DFT results

compound & symmetry & system & functional & remark & result & expt. \\
\hline
Sb5TiU3 & P63/mcm & - & GGA-PBE & - & calculated density 10.24 g/cm3; E_hull (compound itself excluded from the hull) -77 meV/atom; cohesion energy 4.57 eV/atom; total density of states (TDOS) at EF 1.89 per eV per atom & - \\
Se3UV & Pnma & - & r²SCAN & - & calculated density 7.72 g/cm3; cohesion energy 4.95 eV/atom & - \\
Br2O3Si2 & I213 & - & r²SCAN & - & calculated density 2.76 g/cm3; E_hull (compound itself excluded from the hull) 46 meV/atom; cohesion energy 5.16 eV/atom & - \\
LiGd2AsS2 & Immm & - & r²SCAN & - & total magnetic moment per atom 0.00 μ_B/atom & - \\
HfS2 & P63/mmc & - & r2SCAN+D4 & - & heat of formation -1.57 eV/atom & - \\
Al6GaNb & P4/mmm & - & r²SCAN & - & mean atomic volume 16.0 Å³ per atom & - \\
FeNaO2 & C2/c & - & r2SCAN+U & - & mean atomic volume 10.4 Å³ per atom & FeNaO2 (Pna21): volume 13.60 Å³/atom (diffraction) \\
I2Sr & P63/m & - & r2SCAN+rVV10 & - & mean atomic volume 49.6 Å³ per atom & I2Sr (Pbca): volume 41.18 Å³/atom (diffraction) \\
PbB2O4 & C222 & - & GGA-PBE & - & heat of formation -1.80 eV/atom & PbB2O4 (phase not stated): formation enthalpy -1556 kJ/mol (298 K) \\
CaZnH4 & I-42m & - & r²SCAN & - & mean atomic volume 11.7 Å³ per atom & - \\
Fe3Li3Mn2O8 & P1 & - & r²SCAN & - & magnetization allowing for noncollinear spins 0.09 T; energy of the FM state above the lowest magnetic order (collinear or noncollinear) 359 meV per magnetic atom & - \\
P2Br7Cl11 & P1 & - & r2SCAN+D4 & - & calculated Eg (direct) 2.28 eV & - \\
Mg2N3Nb & C2/c & - & HSE & - & calculated bandgap 1.25 eV & - \\
Tl2Pb2Te3 & Fdd2 & pair: Pb Tl & a learned potential, in random cells that it relaxed and DFT didn't & - & E_ord (MLIP energies, cells relaxed with the MLIP and not DFT) 15 meV/atom & - \\
As6Ba3Mn2Ni4 & Fmmm & - & r²SCAN & - & heat of formation -0.79 eV/atom & - \\
TlMgPS4 & C2/m & - & HSE & - & calculated bandgap 2.05 eV & - \\
Na2OsSbO6 & P-1 & - & r²SCAN & - & max. atomic moment 0.99 μB; μ_0M_s 0.00 T; energy of the lowest non-ferromagnetic order relative to the ferromagnetic state -110 meV per magnetic atom & - \\
As6GeRe3 & R-3m & - & r²SCAN & - & total magnetic moment per atom 0.00 μ_B/atom & - \\
LaTe6Tl9 & I4/m & - & r2SCAN+rVV10 & - & calculated density 8.61 g/cm3; E_hull (compound itself excluded from the hull) -26 meV/atom; cohesion energy 3.12 eV/atom & - \\
Cl2Cr2Cu2O7 & C2 & element: Li & r²SCAN & - & avg. E_bind of interstitial Li 3.62 eV/atom; average Li intercalation voltage 3.62 V; volume increase of the Li-filled structure relative to the unfilled host 4.2 %; energy above the convex hull of competing phases when fully loaded with lithium 55 meV/atom; average Li insertion potential 3.62 V & - \\
CsSmCdSe3 & Cmcm & - & r²SCAN & 4f levels left out & calculated Eg (direct) 2.58 eV & band gap 2.45 eV (single crystal, (001) face) \\
HNaO & P21/m & - & r2SCAN+rVV10 & - & calculated density 2.28 g/cm3; cohesion energy 3.57 eV/atom & HNaO (Cmcm): density 2.03 g/cm³, cohesive energy 999.75 kJ/mol (enthalpy of atomisation at 298.15 K) \\
O6ReSr2Tc & I4/m & transition: Curie & r2SCAN linear response, mean field & - & Curie temperature TC in the mean-field approximation (linear-response method) 1264 K & - \\
CoFe2O8V3 & R-3m & - & r²SCAN & - & total magnetic moment per atom 0.00 μ_B/atom & - \\